| crystal | space group | system | functional | remark | result | lab value |
|---|---|---|---|---|---|---|
| SrCoSi<sub>6</sub> | P4/mmm | - | GGA-PBEsol | - | calculated bandgap energy 0.00 eV | - |
| Heusler HfPd<sub>2</sub>Sn | Fm-3m | under biaxial strain of +1.6% in the (001) plane, other dimensions fixed | GGA-PBEsol | - | DOS near E<sub>F</sub> (about ±0.2 eV) 0.413 states/eV per atom; average electron speed at the Fermi level 5.218 10⁵ m/s; energy relative to the unstrained structure 8.717 meV/atom; avg. in-plane stress (+ = tension) 4.830 GPa | - |
| In<sub>5</sub>Ga<sub>2</sub>P<sub>5</sub>As<sub>2</sub> | R3m | biaxial ε<sub>∥</sub> = +0.75%, (0001) plane | SCAN+rVV10 | - | calculated bandgap energy 0.33 eV | - |
| Sc<sub>2</sub>TiN<sub>3</sub> | I4/mmm | - | r2SCAN+rVV10 | - | DOS near E<sub>F</sub> (about ±0.2 eV) 0.219 states/eV per atom | - |
| TiIn<sub>3</sub> | I4/mmm | - | HSE12s | - | calculated bandgap energy 0.00 eV | - |
| Cu<sub>5</sub>As | Cmmm | same cell size and shape as Fe<sub>5</sub>As | r2SCAN meta-GGA | doubtful: it relaxed to a cell whose proportions differ from the given one's by over 8%; without LO-TO splitting | top zone-centre optical mode 221 cm-1 | - |
| Hf<sub>2</sub>Ge | I4/mcm | biaxial ε<sub>∥</sub> = -1%, (001) plane | HSE06 hybrid DFT | - | volume 19.1 Å³ per atom | - |
| AgZrPd<sub>2</sub> | P4/mmm | - | GGA-PBEsol | - | lowest optical phonon frequency at Γ (imaginary shown as negative) 117.5 cm-1 | - |
| Ta4W | R-3m | - | DFT-LDA | - | volume 16.8 Å³ per atom | - |
| Pt<sub>4</sub>SiP | R-3m | same cell size and shape as Rh<sub>4</sub>SiP | TM | - | DOS near E<sub>F</sub> (about ±0.2 eV) 0.745 states/eV per atom | - |
| Ge<sub>4</sub>S<sub>2</sub>Se<sub>5</sub>Te | P3m1 | - | HSE06+D3(BJ) | - | calculated bandgap energy 0.00 eV | - |
| Mg3CaO4 | Pmmm | - | GGA-PBEsol | - | formation energy -2.80 eV/atom | - |
| CsSn<sub>4</sub>Bi<sub>3</sub> | P4/mmm | - | r2SCAN meta-GGA | - | volume 37.2 Å³ per atom | - |
| TaSi<sub>3</sub>C<sub>4</sub> | P3m1 | - | GGA-PBEsol | doubtful | electron-phonon resistivity at 300 K 226.8 micro-ohm cm | - |
| Sn3GeSe4 | Pm | - | rVV10 | - | volume 27.9 Å³ per atom | - |
| KSrMgIn | F-43m | - | GGA-PBEsol | - | bulk modulus B 19 GPa | - |
| MgTiZn | P4/nmm | same cell size and shape as MgHfZn | PBEsol+DMFT | - | largest long-lived d-shell local moment in the paramagnetic state 0.284 μB; maximum instantaneous local moment of a d shell 1.740 μB; quasiparticle mass renormalisation 1.239 | - |
| HfPdCuIn | F-43m | - | r2SCAN meta-GGA | without LO-TO splitting | top zone-centre optical mode 160 cm-1 | - |
| Ba<sub>8</sub>P<sub>4</sub>SO | C2/m | - | r2SCAN meta-GGA | doubtful | hole conductivity effective mass (directional harmonic mean) 0.815 m0 | - |
| In<sub>4</sub>P<sub>3</sub>As | P3m1 | - | GGA-PBEsol | - | lowest optical phonon frequency at Γ (imaginary shown as negative) 37.74 cm-1; isotropic average of the lattice thermal conductivity tensor at room temperature 29.51 W m⁻¹ K⁻¹; κ<sub>ph</sub>(300 K) perpendicular to the c axis 30.54 W m⁻¹ K⁻¹; phonon thermal conductivity along the c-axis at room temperature 27.46 W m⁻¹ K⁻¹; orientation-averaged phonon thermal conductivity at room temperature for isotopically pure material 29.62 W m⁻¹ K⁻¹ | - |
| V3W5 | P4/mmm | - | r2SCAN meta-GGA | - | calculated bandgap energy 0.00 eV | - |
| wurtzite CdO | - | uniaxial strain ∥ [1-100]: -1% | GGA-PBEsol | without LO-TO splitting | top zone-centre optical mode 438 cm-1 | unstrained CdO (rocksalt, Fm-3m): highest zone-centre phonon = 262 cm⁻¹ (infrared measurements) |
| Li<sub>2</sub>ScBiTe<sub>4</sub> | P2/m | - | rMS-RPBEl | - | hole conductivity effective mass (directional harmonic mean) 0.259 m0 | - |
| Rb<sub>2</sub>PbSe<sub>2</sub>O<sub>8</sub> | R-3m | - | r2SCAN meta-GGA | - | volume 16.3 Å³ per atom | - |